When SiO2 (P42/mnm) is measured, the optical gap is 8.75 eV (single crystal, 290 K, optical absorption threshold). Within PBE+D3(BJ), orthorhombic tridymite (SiO2) (space group C222_1) is found to have a theoretical direct gap E_g,dir of 5.902 eV.
GaAl3In4Se12 (space group R3) was studied in r2SCAN+D3(BJ), where its mean atomic volume equals 22.8 A^3/atom.
TiOHCl (space group Pmm2) (-1.6% equibiaxial strain in (001)) was studied in PBEsol, where its mean atomic volume equals 11.7 A^3/atom.
Within PET-OMat-S (machine-learned potential), Hf4Sn3 (space group P6/mmm) is found to have an isotropic shear modulus μ (Hill approximation) of 42.68 GPa, a polycrystalline Young's modulus (Hill) of 113.1 GPa, a second-order elastic constant C11 of 155.9 GPa, a second-order elastic constant C12 of 86.25 GPa, a second-order elastic constant C13 of 69.61 GPa and a second-order elastic constant C33 of 208.6 GPa.
CuAu-ordered AlGaN2 (space group P-4m2) was studied in PBE (remark: without LO-TO splitting), where its highest phonon wavenumber at q = 0 (without LO–TO splitting) equals 671 cm^-1.
NbTiCN (space group R3m) (keeping the CrNbCN lattice) was studied in LDA, where its average DOS within approximately ±0.2 eV of the Fermi level equals 0.352 states/eV per atom.
Ir3TiO8 (space group Cmmm) (-2% uniaxial deformation along [001]) was studied in SevenNet-0 (machine-learned potential), where its mean atomic volume equals 11.0 A^3/atom.
Ge4S2SeTe (space group Pm) was studied in rev-vdW-DF2, where its mean atomic volume equals 23.5 A^3/atom.